Calculated properties

At the MS1 level, Sc₅Ge₃ in P6₃/mcm shows a calculated electronic band gap of 0.00 eV.

At the SCAN level, KZr₃O₆ in Cm shows a calculated electronic band gap of 0.00 eV.

According to r2SCAN, Ca₃RhCu in P2₁/m ((100) plane strained biaxially by +1.6%) has a calculated electronic band gap of 0.00 eV.

At the HSE06 level, PdPtNiGa in P4/nmm shows a calculated electronic band gap of 0.00 eV.

At the HLE17 level, BaMg2Si2O7 in C2/c (+4.5% biaxial strain in the (001) plane) shows a calculated electronic band gap of 5.81 eV.

At the PBEsol+SOC level, NiGaPb₂O₆ in R3 shows a calculated electronic band gap of 0.00 eV.

At the PBE0 level, B3N2P in Fmm2 (at 2 GPa) shows a calculated electronic band gap of 1.68 eV.

According to r2SCAN-L, CdGeP2 in Cm has a calculated electronic band gap of 0.00 eV. As measured, CdGeP2 (I-42d) has a band gap of 1.7 eV (single crystal, absorption edge and electroreflectance).

At the LDA level, RuAg in Pm3̄m shows a calculated electronic band gap of 0.00 eV.

According to r2SCAN, In5P4As in R-3m has a calculated electronic band gap of 0.00 eV.

At the r2SCAN+rVV10 level, tetragonal TiIr (-1.6% strain applied along the [110] axis) shows a calculated electronic band gap of 0.00 eV. In the lab, unstrained TiIr (phase not stated) shows a band gap of 0 eV (a metal, no gap).

According to optB88-vdW, Sr4PbSeI2 in P2/m (remark: doubtful: the gap is so narrow that the bands may be crossed or inverted) has a calculated electronic band gap of 0.06 eV.

According to HSE06+D3, Bi₃SbSeTe₅ in R3m has a calculated electronic band gap of 0.77 eV.

At the HSE06 level, CsLaTe₂ in P6₃/mmc (keeping the CsEuTe₂ lattice) shows a calculated electronic band gap of 2.12 eV.

According to mTASK, Cu3Fe2Co in Pm (at 6 GPa) has a calculated electronic band gap of 0.00 eV.

At the r2SCAN level, In5Al3PSb7 in Pmm2 shows a calculated electronic band gap of 0.39 eV.